Y₂CaTe₄ (Fd3̄m) by HSE06 => calculated bandgap energy 2.32 eV
lithium iron(III) oxide (LiFeO₂) (P4₁2₁2) by r2SCAN+U => total magnetic moment per atom 0.00 Bohr magnetons per atom
NiZn₃Te₅ (Cmc2₁) by r2SCAN+rVV10 => ΔEf -0.24 eV per atom
CrTi₃C₄ (I4/mmm), double counting: fixed, bands: r2scan, kelvin: 600 by r2SCAN+DMFT at 600 K with a fixed double counting => minimum of the magnetic-ion character at the VBM and at the CBM (DMFT, 0 if gapless or if the gap is set by a wide band) 0.00 %
CuPt₄Ru₂Mn₄Li (P4/mmm) by r2SCAN => bulk modulus B0 165 GPa
IrB (I41md) by r2SCAN => ΔEf -0.22 eV per atom
Mn₂NF (P4/nmm) by r2SCAN => largest local moment 3.68 μ_B, μ_0M_s 0.00 T, abs(P(EF)) 0.00 %
NiFe2O4 (Pmma) by r2SCAN+U => mass per unit volume 5.26 g/cm^3 [experiment: NiFe2O4 (spinel, Fd-3m): density = 5.37 g/cm³ (X-ray density)]
K3SrF5 (P4/nmm) by r2SCAN => total magnetic moment per atom 0.00 Bohr magnetons per atom
Ta₇IrHf₄Ba₆Tl₆O₃₆ (P3̄m1) by r2SCAN => ΔEf -2.88 eV per atom
iridium sesquioxide (Ir₂O₃) (P1̄) by r2SCAN => ΔEf -0.78 eV per atom
WReC2 (R-3m) by r2SCAN => ΔEf 0.62 eV per atom
K3BAs2 (P42/mnm), (111) surface by r2SCAN => E_surf 0.10 J m⁻²
Fe7Al8 (C2221) by r2SCAN => bulk modulus B0 129 GPa
lithium tetrafluoroberyllate (Li₂BeF₄) (Fd3̄m) by AFQMC on cohesion (with the RPA's size correction) => auxiliary-field QMC cohesive energy E_coh 4.82 eV per atom, correlation share of E_coh 23 %
lithium nitrate (LiNO₃) (P4₃32) by r2SCAN for the defects, against the other code's G0W0 band edges => p-type Fermi-level pinning energy relative to the G₀W₀ valence band maximum 4.08 eV, E_CBM(G0W0) − EF at the n-type doping limit 2.30 eV
beryllia (BeO) (Fm3̄m) by AFQMC on cohesion (against r2SCAN) => ΔE_coh (AFQMC − DFT) -0.13 eV per atom
Co₂BaO₃ (I4₁/amd) by r2SCAN => mass per unit volume 6.06 g/cm^3, E_compound − E_competing phases 84 meV per atom, energy of cohesion 4.99 eV per atom
Ag6SnF12 (R-3), (0001) surface by r2SCAN => workfunction 6.43 eV
beryllium sulphate (BeSO₄) (I4̄) by r2SCAN => calculated bandgap energy 7.89 eV
GaInMn₃As₄ (Pm) by r2SCAN+rVV10 => average volume per atom 19.5 Å^3/atom
CaY2Po4 (P2/c) by HSE06 => calculated bandgap energy 1.20 eV
2H-niobium ditelluride (P6₃/mmc) by r2SCAN+rVV10 => average volume per atom 27.4 Å^3/atom [experiment: NbTe2 (C2/m): volume = 26.20 Å³/atom (diffraction)]
RuYO₄ (P2/c) by r2SCAN+rVV10 => calculated bandgap energy 1.17 eV